Crystal, Symmetry, System, measured, Theory, Remark, Result
Sn4GeSbI, "Fdd2, No. 43", (012)-oriented surface, -, r²SCAN, -, surface energy 0.25 J m-2
Bi5Sb3S12, "R3, No. 146", -, -, r2SCAN+rVV10, -, compression modulus 15 GPa
LiPd2Be15, "P-6m2, No. 187", -, -, r2SCAN with the coupling to phonons, -, electronic heat capacity coefficient γel (r2SCAN functional) 7.54 mJ/(mol K²)
Cs6Rb2HfSnO8, "P2_1, No. 4", -, -, HSE06, -, calculated min. direct gap 4.08 eV; bandgap calculated with spin–orbit coupling (SOC) 4.01 eV
Al7O3(PO4)5, "C2, No. 5", -, -, r²SCAN, -, compression modulus 41 GPa
BaCdZnAs2, P4/nmm, -, -, HSE06+D3, -, calculated min. direct gap 0.06 eV; bandgap calculated with spin–orbit coupling (SOC) 0.00 eV; ρ 6.62 g/cm³; energy relative to competing phases 45 meV/atom
Zn3GaO3N, "P3m1, No. 156", (11-20)-oriented surface, -, r²SCAN, -, surface energy 1.38 J m-2
BNSe, "P2_1, No. 4", -, -, r2SCAN+rVV10, -, cell volume per atom 15.5 Å³/atom
Ru16Ge7Si9, "R3, No. 146", "temperature: 600, bands: hse06, doping: 19", -, "Boltzmann transport at a constant relaxation time (r2SCAN's bands fitted to HSE06's, with spin-orbit coupling)", -, Seebeck coefficient at 600 K and a hole concentration of 10¹⁹ cm⁻³ in the constant relaxation time approximation 413 μV K⁻¹; transport effective mass at a hole density of 10¹⁹ cm⁻³ and 600 K 1.62 m0; complexity factor at 600 K under 10¹⁹ cm⁻³ hole doping 1.9; peak thermoelectric power factor (PF) for holes at 600 K with a constant relaxation time of 10 fs 23.4 μW/(cm K²); doping-optimized p-type power factor along the most favorable axis at 600 K for a 10 fs scattering time 23.8 μW/(cm K²); ratio of the maximum p-type power factor along the best axis to the worst-axis power factor at the same carrier concentration and 600 K 1.0
AlB2-type hafnium diboride, "P6/mmm, No. 191", -, formation enthalpy -80 kcal/mol (298 K), r2SCAN+rVV10, -, ΔHf -1.09 eV per atom
LiGaTiGeO6, "P1, No. 1", -, -, "r2SCAN, of the electrons alone, at long wavelengths", -, Δn 0.256; refractive index (RI) 2.015
Ir3Si2, "R-3c, No. 167", (01-12)-oriented surface, -, r²SCAN, -, surface energy 1.71 J m-2
CaAl2S3, "C2/m, No. 12", -, -, "Meep, on r2SCAN with the gap of HSE06", -, wire grid polarizer contrast ratio at 193 nm 35.8 dB; wire grid polarizer transmission (193 nm) 23 %
BaGa2Sb2, "Pnma, No. 62", -, -, HSE06+D3, -, magnetic moment per atom 0.00 μ_B/atom
ZnAl2Ge, P4/mmm, -, -, G0W0 from r2SCAN, -, τe at 2 eV (G₀W₀) 12.8 fs; G0W0 electron inelastic mean free path at 2 eV 20.1 nm; G0W0 electron inelastic mean free path at 5 eV 4.1 nm; G0W0 hole lifetime at 2 eV 11.5 fs; inelastic mean free path (IMFP) of 2 eV holes from G₀W₀ 16.3 nm
AcSbTe, "P4/nmm, No. 129", -, -, r2SCAN+rVV10, -, Vzz(Sb) -51.93 10²¹ V/m²; Sb quadrupolar asymmetry parameter ηQ 0.00; highest nuclear quadrupole resonance frequency of ¹²¹Sb 204.6 MHz
K6AlO3, P-1, -, -, r²SCAN, -, ΔHf -1.49 eV per atom
Hf2ZrTaB4, "Pm, No. 6", spin-orbit: if heavy, -, "the Boltzmann equation for a metal (on r2SCAN's electron-phonon coupling, with PBEsol's spin-orbit correction)", -, "r2SCAN electron-phonon resistivity at room temperature, SOC-corrected where applicable 17.67 μΩ-cm; phonon-limited electrical resistivity at room temperature in the lowest-resistivity direction 9.05 μΩ-cm; ρ_max/ρ_min over crystal directions 4.64; r2SCAN electron mean free path at room temperature, including any spin-orbit correction 7.3 nm; τ_Drude (300 K, r2SCAN, SOC-corrected where applicable) 12.4 fs; r2SCAN square-wire resistivity ρ (w = 8 nm, T = 300 K, any SOC correction included) 13.3 μΩ-cm"
Ag3Au3Ge10P12, "R3m, No. 160", -, -, r2SCAN+rVV10, -, shear modulus 43 GPa; Young modulus 110 GPa
silicon(IV) oxide, "C2, No. 5", -, "SiO2 (P42/mnm): optical gap 8.75 eV (single crystal, 290 K, optical absorption threshold)", HSE06, -, calculated min. direct gap 7.55 eV
Nb2SiTe4, P-1, temperature: 300, -, Boltzmann equation in r2SCAN+rVV10, -, "κl,avg (300 K, phonon BTE, r2SCAN) 12.77 W/m·K; lattice thermal conductivity along the least conductive direction at room temperature (dispersion-corrected r2SCAN) 1.77 W/m·K; κL anisotropy (max/min) at room temperature from the r²SCAN phonon BTE 10.80; mode-averaged phonon linewidth normalized by frequency at room temperature in r2SCAN with van der Waals corrections 0.7 %; Wigner coherence term as a fraction of the total lattice thermal conductivity at room temperature (r2SCAN, Boltzmann transport) 0.81 %"
TlGa3Al4I16, P1, -, -, HSE06, -, calculated band-gap energy 4.02 eV
Bi3S4, "R-3m, No. 166", -, -, r²SCAN, -, cell volume per atom 27.1 Å³/atom
Zn8Bi3Sb13, "P1, No. 1", -, -, r2SCAN+rVV10, -, ΔHf -0.01 eV per atom
Sr3La4O9, "Cc, No. 9", (22-1)-oriented surface, -, r²SCAN, -, surface energy 0.87 J m-2
HfMo2O8, P-3m1, (0001) surface, -, r²SCAN, -, surface energy 0.13 J m-2
Ba4Ca2NdAgHf8O24, Pmm2, -, -, r²SCAN, -, "a-axis lattice thermal conductivity at room temperature (r2SCAN, phonon BTE) 1.97 W/m·K; component of the lattice thermal conductivity tensor along b at room temperature (DFT-r2SCAN, BTE) 2.03 W/m·K; κL,c(300 K) from DFT (r2SCAN) + phonon BTE 2.07 W/m·K; cutoff MFP giving half of the total lattice thermal conductivity at room temperature by the BTE with the r2SCAN meta-GGA 19.9 nm; κL (avg., isotopically pure, 300 K, r2SCAN-BTE) 2.04 W/m·K; four-phonon scattering rate of heat-carrying phonons normalized to their total rate at room temperature (Boltzmann equation, r2SCAN functional) 13.4 %"
Pb3Mo2O9, R-3m, -, -, r2SCANh, -, magnetic moment per atom 0.00 μ_B/atom
PbCu3Ti2O7, "P6_3/mcm, No. 193", -, -, r²SCAN, -, magnetic moment per atom 0.08 μ_B/atom
Zr3TiN4, "R-3m, No. 166", -, -, r²SCAN, -, cell volume per atom 11.4 Å³/atom
NaVWO6, "F-43m, No. 216", -, -, r2SCAN+U, -, cell volume per atom 11.8 Å³/atom
Hf2Sn4Ta2O13, "C222_1, No. 20", (110)-oriented surface, -, r²SCAN, perhaps lowered by a distortion, surface energy 0.91 J m-2